First-principles data

zinc sulfide (P6_222) / r2SCAN+rVV10 / volume per atom 17.5 Å³/atom [experiment: ZnS (P63mc): volume 19.81 Å³/atom (diffraction)]
CaIn2S3O (Cm) / DFT (r2SCAN) / volume per atom 21.2 Å³/atom
In4AsBi3 (R3m) / DFT (PBEsol) / volume per atom 35.4 Å³/atom
NaCaInF6 (P3) / DFT (LDA) / volume per atom 11.0 Å³/atom